Compound  Symmetry  System  Method  Remark  Result  experimental value
ThCrB$_{4}$  Pbam, No. 55  -  r2SCAN  -  mean atomic volume 11 Å³/atom  volume 10.76 Å³/atom (diffraction)
Zn$_{2}$AlO$_{2}$N  Cmc2$_{1}$, No. 36  -  r2SCAN  -  calculated density 5.00 g/cm^3; ΔE vs. competing phases 10 meV per atom; cohesive energy 4.53 eV atom⁻¹  -
tetragonal PdO  P4$_{2}$/mmc, No. 131  -  r2SCAN+rVV10  -  magnetic moment per atom 0.0 μ_B/atom  -
Sr2MgP2  Cmc21  (001) surface  r2SCAN+rVV10  may be polar  surface energy γ 1.0 J m⁻²  -